Formula	Symmetry	Case	Functional	Remark	Result	measured
Sc4SbS3	P6_3/mmc	Sc_Sb[0] defect, 48-atom supercell, elemental reference states	SCAN+rVV10	doubtful: it includes the strain energy of another functional's geometry	formation energy 3.1 eV	-
palmierite-type Ba3Nb2O8	R-3m	Ir_Nb defect, 1-in-4 replacement	PET-MAD-S 1.6 (machine-learned potential)	-	substitution energy 9.5 eV	-
Nb9Mo7	Pm-3m	vanadium-for-Nb substitution (next to 7 Mo and 1 Nb), 1-in-18 replacement	r2SCAN	-	substitution energy 0.3 eV	-
YCu2Si2(100) slab	I4/mmm	d_slab = 7.9 Å	PBEsol	-	computed band gap 0.0 eV	-
V4AuAsN2	P-6m2	(11-20) surface, 7.5 Å film	r2SCAN	-	density of states within about 0.2 eV of the Fermi level 0.695 states/eV per atom	-
NbCoP	Pnma	(010) surface, 7.1 Å film	mBEEF	-	work function 4.4 eV	-
BiTaO4	P-1	Ni substituting for Ta (site 1 of 2), 1 in 4	r²SCAN+rVV10	-	net spin moment of the cell 1 μB; largest spin moment on one atom 0.260 μB	-
CsCl-type CoSi	Pm-3m	Cu_Co defect, 1-in-16 replacement	PBEsol	-	density of states within about 0.4 eV of the Fermi level 0.681 states/eV per atom; spin polarisation near the Fermi level -25.61 %; net spin moment of the cell 5.765 μB; largest spin moment on one atom 0.561 μB	-
La2Rh3ZnSi4	P-4m2	Zn_Si[0] defect (site 1 of 3), 40-atom supercell, elemental reference states	r²SCAN+SOC	doubtful: it includes the strain energy of another functional's geometry	formation energy 1.0 eV	-
Mn2Fe2Co3Ni9	Pmm2	Pd_Ni defect (site 9 of 9), Pd doping level: 11.1%	PBEsol	-	density of states within about 0.4 eV of the Fermi level 1.031 states/eV per atom; spin polarisation near the Fermi level -12.48 %; net spin moment of the cell 20.92 μB; largest spin moment on one atom 2.983 μB	-
VTa2NbC4	R-3m	Cr substituting for Nb, 1 in 4	PBEsol	-	substitution energy 1.8 eV	-
Cu4Sn3Pb5	P-43m	-	PBEsol	-	elastic Debye temperature 140.3 K	-
FrK2H3	P-3m1	-	PET-MAD-S 1.6+D3(BJ) (machine-learned potential)	-	lowest optical phonon at the zone centre (negative if imaginary) 45.28 cm⁻¹	-
Ni3CuAl2	P4/mmm	-	vdW-DF-cx	-	computed band gap 0.0 eV	-
KLiCu2Br4	I222	-	r2SCAN	-	lattice constant a 6.786 Å; lattice constant b 7.833 Å; lattice constant c 8.382 Å	-
WTi5C4Si2	P3m1	V_Ti[0] defect (site 5 of 5), 48-atom supercell, elemental reference states	AM05	doubtful: it includes the strain energy of another functional's geometry	formation energy 7.0 eV	-
K2VBr6	-	(111)-cut slab, roughly 12 angstroms thick, using the ordered phase's crystallographic axes	r2SCAN	-	work function 5.9 eV	-
Cu2HgSnS4	I-42m	vanadium-for-Sn substitution, 1-in-4 replacement	HSE06	-	computed widest gap near the Fermi level 1.061 eV; computed gap between filled and empty levels 1.061 eV; net spin moment of the cell 1 μB; largest spin moment on one atom 1.270 μB	undoped Cu2HgSnS4 (I-42m): band gap 0.83 eV (powder, UV/Vis/NIR diffuse reflectance)
omega-WB2	-	Y_W defect, Y doping level: 6.25%	PBEsol	-	density of states within about 0.4 eV of the Fermi level 0.262 states/eV per atom	-
V2MoSi(110) slab	Ama2	d_slab = 9.6 Å	r2SCAN	-	mean distance to the nearest neighbour 2.405 Å; distance between the film's outermost nuclei 8.302 Å; shortest distance between two atoms 2.281 Å	-
Sc3Sb2S(11-20) slab	P-3m1	d_slab = 7.8 Å	PET-OMAD-S (machine-learned potential)	-	surface energy 1.0 J/m²	-
SrCaY4S8	R3m	S_i[0] defect, 28-atom supercell, elemental reference states	r2SCAN	-	formation energy 0.5 eV	-
CaScSe2(10-10) slab	R-3m	d_slab = 4.5 Å	r2SCAN	-	density of states within about 0.2 eV of the Fermi level 0.643 states/eV per atom	-
Sn3Ge5	P-4m2	H_i[0] defect, periodic cell with 32 atoms	r2SCAN	-	largest shift of a host atom 0.452 Å	-